Formula	Space group	Case	Theory	Calculated direct band gap [eV]	observed
HKNaP	No. 156	-	DFT (r2SCAN)	1.877	-
CaN2Ti(100) surface	No. 59	9.0 Å film	hybrid DFT (HSE06)	2.668	-
CHf2N4	No. 164	-	rMS-RPBEl	2.860	-
platinum disulphide (PtS2)	No. 186	freestanding sheet, 2 layers	sX-LDA	1.807	-
MgCdZnTe3	Cm	(010) surface, 6.7 Å film	mBEEF	2.353	-
RaPo3	P4/mbm	(100) surface, 12.3 Å film	DFT (r2SCAN)	0.983	-
AcHO(10-10) surface	No. 166	7.2 Å film	BEEF-vdW	2.331	-
AsRhS(010) surface	No. 29	17.3 Å film	HISS	1.112	-
strontium orthovanadate (Sr3V2O8)	No. 5	-	hybrid DFT (HSE06)	5.466	Sr3V2O8 (R-3m): optical gap = 3.75 eV (powder, diffuse reflectance edge)
Al4GaN5(001) surface	No. 71	21.7 Å film	HISS	2.958	-
Cs4H5K	-	(11-20) surface slab, about 9 Å thick (on the ordered crystal's own axes), with Tl for the outermost Cs	BEEF-vdW	1.814	-
BrCs5H4	No. 12	-	DFT (r2SCAN)	3.275	-